First-principles data

At the PBE level, CoAg [Pm-3m] shows a magnetic moment per atom of 0.85 μ_B/atom.

According to PBEsol, TiHfCN [R3m] has an average DOS within approximately ±0.2 eV of the Fermi level of 0.297 states/eV per atom and a mean magnitude of the group velocity on the Fermi surface of 6.707 10⁵ m/s.

At the MACE-MPA-0 (machine-learned potential) level, rock-salt HfC [Fm-3m] (-1% uniaxial strain along [001]) shows an atomic volume of 12.5 Å3/atom.

Experiment gives BaH2 (Pnma) a volume of 18.54 Å³/atom (diffraction). At the PBE level, cotunnite-type barium hydride shows an atomic volume of 18.5 Å3/atom.